{"formula": "Cu8PtNi", "sg": "P4/m", "xc": "EAM (force field)", "remark": "without LO-TO splitting", "highest zone-center phonon [cm-1]": 287}
{"formula": "Ba2Sc2O5", "sg": "P4/mmm", "xc": "PBEsol", "remark": "without LO-TO splitting", "highest zone-center phonon [cm-1]": 743}
{"formula": "SnCaTe2", "sg": "P4/mmm", "xc": "PBEsol", "remark": "without LO-TO splitting", "highest zone-center phonon [cm-1]": 172}
{"formula": "MnCaAs", "sg": "P4/nmm", "xc": "HSE06+D3(BJ)", "remark": "doubtful; without LO-TO splitting", "highest zone-center phonon [cm-1]": 243}
{"formula": "ordered Hf0.5Zr0.5SnSe4", "sg": "I-4m2", "xc": "PBEsol", "remark": "without LO-TO splitting", "highest zone-center phonon [cm-1]": 274}
{"formula": "SnCuNiMg", "sg": "F-43m", "xc": "PBEsol", "remark": "without LO-TO splitting", "highest zone-center phonon [cm-1]": 267}
{"formula": "AgKC2", "sg": "P4_2/mmc", "xc": "PBEsol", "remark": "without LO-TO splitting", "highest zone-center phonon [cm-1]": 2002, "experiment": "AgKC2 (P4/mmm): highest zone-centre phonon 1963 cm⁻¹ (Raman)"}
{"formula": "Al2PtSr", "sg": "R3m", "xc": "PBEsol", "remark": "without LO-TO splitting", "highest zone-center phonon [cm-1]": 355}
{"formula": "HfTaN", "sg": "P3m1", "xc": "PET-OMat-S (machine-learned potential)", "remark": "without LO-TO splitting", "highest zone-center phonon [cm-1]": 519}
{"formula": "SnIn2MgO6", "sg": "R3", "xc": "PBEsol", "remark": "without LO-TO splitting", "highest zone-center phonon [cm-1]": 611}
{"formula": "VCoSi", "sg": "F-43m", "xc": "PET-OMat-S (machine-learned potential)", "remark": "without LO-TO splitting", "highest zone-center phonon [cm-1]": 356}
{"formula": "PbCd2S2Te", "sg": "Imm2", "case": "on the lattice of Cd2HgS2Te", "xc": "PBEsol", "remark": "without LO-TO splitting", "highest zone-center phonon [cm-1]": 318}